DFT results

| formula | theory | calculated band gap [eV] | measured |
|---|---|---|---|
| rosiaite-type strontium metaantimonate | hybrid DFT (HSE06) | 4.83 | band gap 5.0 eV (powder, optical) |